DFT results

| crystal | space group | method | result | experiment |
|---|---|---|---|---|
| Na₃Fe₃TiO₈ | #10 | r²SCAN+U | max. atomic moment 4.01 μB; spontaneous magnetization 0.00 T; FM stabilisation energy against the most favourable competing order -5 meV per magnetic atom | - |
| BaRu₂Si₂ | #180 | r²SCAN | formation energy from the elements -0.70 eV/atom | - |
| GaAl(PO₄)₂ | #5 | G0W0 with the Bethe-Salpeter equation (from r²SCAN) | calculated G0W0+BSE optical gap 7.68 eV; lowest G₀W₀-BSE excitation energy at Q = 0 7.68 eV; calculated binding energy of the exciton associated with the optical gap 1.26 eV | - |
| CsMgVO₄ | #216 | HSE06 | calculated minimum direct energy gap 5.50 eV | - |
| LiMo₃AsS₅ | #36 | r²SCAN | D_calc 4.76 g/cm^3; formation energy ΔE_cp relative to the most competing phases 19 meV/atom; cohesive energy 4.53 eV/atom | - |
| Sr₂Si₅ | #38 | r²SCAN | formation energy from the elements -0.19 eV/atom | - |
| Si(CN)Cl₃ | #160 | r²SCAN+D4 | D_calc 1.66 g/cm^3; formation energy ΔE_cp relative to the most competing phases 340 meV/atom | - |
| ThOS | P4/nmm | rev-vdW-DF2 | calculated band gap 1.09 eV | optical gap 2.22 eV (at an unstated temperature, by optical absorption, on a single crystal) |